First-principles data

CsLiCdS$_{2}$ (space group I$\bar{4}$m2) was studied in LAK, where its mean electron effective mass equals 0.29 electron masses.
ordered Sn$_{0.5}$Si$_{0.5}$O$_{2}$ (space group Cmmm) (at 10 GPa) was studied in evGW@r2SCAN, where its theoretical band gap equals 6.0 eV.
Within DFT (r2SCAN), PbCd$_{5}$Se$_{6}$ (space group R3) is found to have a lowest optical phonon at the zone centre (negative if imaginary) of 29.80 cm⁻¹.
Within HSE06+BSE, BaSr$_{2}$CaO$_{4}$ (space group Cmmm) (-0.8% (001) biaxial strain) is found to have a refractive index at 589 nm with excitons of 2.100.
Within DFT-PBEsol, CsAsO$_{3}$ (space group Pmmn) (remark: doubtful) is found to have a hole mass (harmonic mean over directions) of 3.105 m_e.
Ca$_{3}$AgSn$_{2}$ (space group P4/mmm) was studied in DFT-PBEsol (remark: without LO-TO splitting), where its highest zone-center phonon frequency equals 187 cm⁻¹.
Within PET-OMat-S+D3(BJ) (machine-learned potential), Mg$_{2}$ZnO$_{3}$ (space group I4/mmm) (+0.8% strain applied along the [001] axis) is found to have an energy relative to the unstrained cell of 0.416 meV/atom and a uniaxial stress, positive in tension of 1.701 GPa.
MgYCu$_{2}$Ga$_{2}$ (space group P$\bar{3}$m1) was studied in DFT-PBEsol, where its resistivity times mean free path, ρλ (in the basal plane) equals 9.590 10⁻¹⁶ Ω m², its resistivity times mean free path, ρλ (along c) equals 12.45 10⁻¹⁶ Ω m², its Poisson's ratio (Hill average) equals 0.261, its longitudinal speed of sound in a polycrystal equals 5.035 km/s, its transverse speed of sound in a polycrystal equals 2.862 km/s and its elastic Debye temperature equals 368.4 K.
Within PET-MAD-S 1.6 (machine-learned potential), Ag2Zn3 (space group R-3m) is found to have a formation energy of 0.0 eV per atom.
Within hybrid DFT (HSE06), θ-MnN (space group I4/mmm) (+2.4% biaxial strain in the (001) plane, other dimensions held) is found to have a density of states within about 0.4 eV of the Fermi level of 0.214 states/eV per atom, a highest zone-centre vibration of the computed cell of 556.6 cm⁻¹, a largest spin moment on one atom of 3.785 μB, an energy relative to the unstrained cell of 16.93 meV/atom and a mean in-plane stress, positive in tension of 10.96 GPa. In experiments on unstrained MnN (theta-MnN, tetragonally distorted NaCl type, I4/mmm), the ordered moment is 3.3 μB (for Mn, 300 K, neutron powder diffraction).
In$_{2}$Al$_{2}$NP$_{3}$ (space group Amm2) (-4.5% (001) biaxial strain) was studied in PBEsol+D3(BJ), where its volume equals 19 Å³ per atom.
In$_{2}$SnSb (space group R3m) was studied in vdW-DF-cx, where its density of states within about 0.2 eV of the Fermi level equals 0.459 states/eV per atom and its mean Fermi velocity equals 7.832 10⁵ m/s.
Gd$_{3}$ScC (space group Pm$\bar{3}$m) was studied in PBEsol+SOC, where its density of states within about 0.2 eV of the Fermi level equals 1.488 states/eV per atom, its largest spin moment on one atom equals 6.898 μB and its largest orbital moment on one atom, in size equals 0.021 μB.
Within DFT-PBEsol, Mg$_{2}$CuAlSe$_{4}$ (space group I$\bar{4}$2m) is found to have a mean electron effective mass of 0.15 electron masses.
chalcopyrite magnesium silicon arsenide (at 0.5 GPa) was studied in DFT-PBEsol, where its theoretical smallest direct gap equals 1.032 eV. When MgSiAs2 (I-42d) at ambient pressure is measured, the band gap is 1.83 eV.
Within DFT (r2SCAN), strontium monoxide (space group P6$_{3}$/mmc) is found to have a highest zone-centre vibration of the computed cell of 479.8 cm⁻¹.
Rb$_{2}$PdF$_{5}$ (space group P4/mmm) (at 5 GPa) was studied in hybrid DFT (HSE06), where its density of states within about 0.2 eV of the Fermi level equals 0.052 states/eV per atom.
Within hybrid DFT (HSE06), rock-salt HfC (space group Fm-3m) (+0.5% uniaxial strain along [110]) is found to have a theoretical band gap of 0.0 eV.
Within DFT-PBEsol, cubic BaFeO3 (space group Pm-3m) (-1.2% biaxial strain in the (111) plane) is found to have a theoretical band gap of 0.0 eV.
K$_{2}$AlTlTe$_{4}$ (space group I$\bar{4}$2m) was studied in DFT-PBEsol, where its bulk modulus equals 20 GPa.
Within DFT (r2SCAN), Nb3Ru (space group P4/mmm) (remark: without LO-TO splitting) is found to have a highest zone-center phonon frequency of 242 cm⁻¹.
Within MACE-MPA-0 (machine-learned potential), LaLuCu$_{2}$O$_{2}$Se$_{2}$ (space group P4mm) (+2% biaxial strain in (100), no Poisson relaxation) is found to have an energy relative to the unstrained cell of 6.097 meV/atom and a mean in-plane stress, positive in tension of 2.727 GPa.
AlBN$_{2}$ (space group Pmc2$_{1}$) was studied in HSE06+BSE, where its refractive index at 589 nm with excitons equals 2.276.
K$_{3}$AgBr$_{3}$I (space group Cm) was studied in hybrid DFT (HSE06) (remark: doubtful), where its hole mass (harmonic mean over directions) equals 4.544 m_e.